DFT results

- Dy3Si2O6Cl5 (space group C2/m): HSE06 (remark: 4f levels left out) theoretical E_g 6.23 eV
- monoclinic FeMnSe4 (space group C2/m): HSE06 theoretical E_g 0.00 eV
- FeGaIrO6 (space group P-31c): HSE06 theoretical E_g 1.24 eV
- tetragonal NbYLa (space group P4/nmm): r2SCAN theoretical E_g 0.00 eV
- monoclinic NpMn2Li3Se6 (space group C2/m): HSE06 theoretical E_g 0.00 eV
- monoclinic AuBaF6 (space group C2/m): HSE06 theoretical E_g 2.62 eV
- triclinic Nb3Se5 (space group P1): r2SCAN theoretical E_g 0.00 eV
- tetragonal CdMgGe2P4 (space group I-4): GW (G0W0 from r2SCAN) theoretical E_g 2.25 eV
- CsMo3Te3 (space group P63/m): HSE06 theoretical E_g 0.00 eV
- monoclinic NbInO4: GW (G0W0 from r2SCAN) theoretical E_g 5.06 eV
- monoclinic Mn3O10Se3 (space group C2/m): HSE06 theoretical E_g 1.13 eV
- MgCd3Br8 (space group R-3m): HSE06 theoretical E_g 4.16 eV
- tetragonal CdLa2O2S2 (space group P4_2/nmc): HSE06 theoretical E_g 3.48 eV
- hexagonal WS2 (space group P-6m2): GW (G0W0 from r2SCAN) theoretical E_g 1.98 eV [lab value: WS2 (P-6m2): optical gap 2.0 eV (film, 1 layer, photoluminescence)]
- monoclinic ZrRb3S3 (space group C2/m): HSE06 theoretical E_g 0.86 eV
- orthorhombic HfSiTe4 (space group Cmc2_1): HSE06 theoretical E_g 0.85 eV
- monoclinic YLaNBr3 (space group C2/m): HSE06 theoretical E_g 2.83 eV
- monoclinic C13H16FNO (space group P2_1): r2SCAN+rVV10 theoretical E_g 3.87 eV
- rhombohedral Ag2Pd7Sr3 (space group R-3m): r2SCAN theoretical E_g 0.00 eV
- monoclinic YErCl3 (space group C2/m): HSE06 (remark: 4f levels left out) theoretical E_g 1.27 eV
- orthorhombic NiLaO3 (space group Pnma): HSE06 theoretical E_g 0.00 eV [lab value: NiLaO3 (R-3c): band gap 0 eV (a metal, no gap)]
- triclinic CoLiF6 (space group P-1): HSE06 theoretical E_g 2.79 eV
- ScInTe2 (space group R-3m): HSE06 theoretical E_g 0.00 eV
- orthorhombic MnCu3Se2S2 (space group Cmm2): HSE06 theoretical E_g 0.55 eV